ScInAlGaO₆ in R3 by DFT-LDA -> CBM effective mass 0.34 m₀
A-type Y₂O₃ in P3̄m1, (112̄0) slab, 5.5 Å thick layer by DFT (PBEsol) (remark: doubtful: it includes the strain energy of another functional's geometry) -> surface energy σ 1.63 J/m^2 [measured: Y2O3 (cubic, Ia-3): mean surface energy 1.66 J/m² (surface enthalpy)]
GaAl2As2Sb in P3m1, (11-20) surface, 8.3 Å film by DFT-LDA -> ionization potential 5.21 eV
γ-SnF₂ in P4₁2₁2, (001) slab, 8.2 Å thick layer by DFT (r2SCAN) -> ionization potential 6.06 eV
Zn₄GeSiO₈ in I4̄, neutral Si interstitial, 28-atom supercell, elemental reference states by optB88-vdW (remark: doubtful: it includes the strain energy of another functional's geometry) -> energy of formation 1.92 eV
Ge in P6₃/mmc, (0001) slab, 12.0 Å thick layer by DFT (PBEsol) (remark: doubtful) -> surface energy σ 0.51 J/m^2 [measured: Ge (Fd-3m): surface energy 1.06 J/m² ({111} implied)]
Al₂AsP in P4̄m2 by RPBE -> mean atomic volume 22.6 A^3/atom
CoCu in P2/m by MEAM (force field) -> mean atomic volume 11.6 A^3/atom
L10 NiFe in P4/mmm by DFT (PBE) -> electronic density of states near the Fermi level (within about 0.2 eV) 0.636 states/eV per atom, avg. Fermi velocity v_F 4.658 10⁵ m/s, spin polarisation in the vicinity of the Fermi level -45.52 %, highest spin magnetic moment among all atomic sites 2.630 μ_B [measured: Fe0.5Ni0.5 (alloy, Fm-3m): ordered moment 2.6 μB (for Fe, neutron diffraction and magnetometry)]
Cr2Tl in I4/mmm, neutral Tl vacancy, 27-atom cell by AM05 -> electronic density of states near the Fermi level (within about 0.4 eV) 0.968 states/eV per atom
Cd₂Be₂S₃Te in P3m1, neutral S vacancy (next to 1 Be), 32-atom supercell, elemental reference states by PET-MAD-S 1.6 (machine-learned potential) -> energy of formation 1.94 eV
WN in P6₃mc, (101̄0) slab, 10.0 Å thick layer by PW91 -> work function φ 4.83 eV [measured: WN (phase not stated): work function 5 eV]
InB3N4 in P-43m by PET-MAD-S 1.6 (machine-learned potential) -> ΔH_f -0.30 eV atom⁻¹
MnFe₂Co in P4mm by MEAM (force field) -> bulk elastic modulus 178 GPa
NaH₂As₃O₉ in P1̄, neutral O vacancy (site 4 of 9), 30-atom supercell, elemental reference states by DFT (PBEsol) -> energy of formation 2.59 eV
bcc Fe in Im3̄m by AM05 -> cell spin magnetic moment 36.33 μ_B, highest spin magnetic moment among all atomic sites 2.258 μ_B [measured: ordered moment 2.175 μB (α, for Fe, 300 K, spin moment)]
InGaSb₂ in Pmn2₁ by r2SCAN+D4 (remark: doubtful: the gap is so narrow that the bands may be crossed or inverted) -> calculated smallest direct gap 0.086 eV [measured: Ga0.5In0.5Sb (alloy, F-43m): band gap 0.34 eV]
CsInI₂ in P3̄m1, (101̄0) slab, 17.9 Å thick layer by PET-OMAD-S (machine-learned potential) -> surface energy σ 0.08 J/m^2
L10-ordered MnGa, (110) slab, 11.5 Å thick layer by PET-OMat-S (machine-learned potential) -> surface energy σ 1.29 J/m^2
Ge₂SeTe in Cm, (010) slab, 12.1 Å thick layer by PET-OMat-S (machine-learned potential) -> surface energy σ 0.25 J/m^2
HfSn₃O₈ in I4̄2m by MACE-MPA-0+D3(BJ) (machine-learned potential) -> ΔH_f -2.28 eV atom⁻¹
alpha-GeSe in Pnma by GLLB-SC -> calculated band-gap energy 1.24 eV [measured: band gap 1.2 eV (optical)]
PdNi in Pmmn, (100) slab, 8.1 Å thick layer by vdW-DF-cx -> work function φ 4.48 eV
ZrTiTe₃Se, 2D sheet by DFT (PBE) -> ΔH_f -0.88 eV atom⁻¹
PbSnI₆ in R3, 2D sheet, 2-layer slab by r2SCAN+D3(BJ) -> ionization potential 6.39 eV
ScAlN₂ in R3̄m, (101̄0) slab, 5.2 Å thick layer by DFT-LDA -> mean nearest-neighbor separation 1.917 Å, extent of the slab's atomic coordinates along the surface normal 4.800 Å, shortest nearest-neighbor distance 1.810 Å
In₂Al₂P₃As in Pm, Te at the As position, 1-in-4 replacement by DFT (r2SCAN) (remark: doubtful) -> substitution energy E_sub 1.30 eV
α-NiS in P63/mmc, (11-20) surface, 6.8 Å film by SevenNet-l3i5 (machine-learned potential) -> surface energy σ -0.15 J/m^2
hexagonal diamond Si in P63/mmc by DFT (PBEsol) -> mean atomic volume 20.1 A^3/atom [measured: Si (Fd-3m): volume 20.02 Å³/atom (diffraction)]
rutile VO2 in P42/mnm, (100) surface, 11.3 Å film by vdW-DF2 -> work function φ 5.98 eV [measured: VO2 (P21/c): work function 4.81 eV]
Pb₂MgSeTe₂ in I4mm, (110) slab, 9.4 Å thick layer by HSE06@PBE -> E_vac − E_CBM 3.57 eV
HfPdSi in Pnma by HSEsol -> calculated band-gap energy 0.00 eV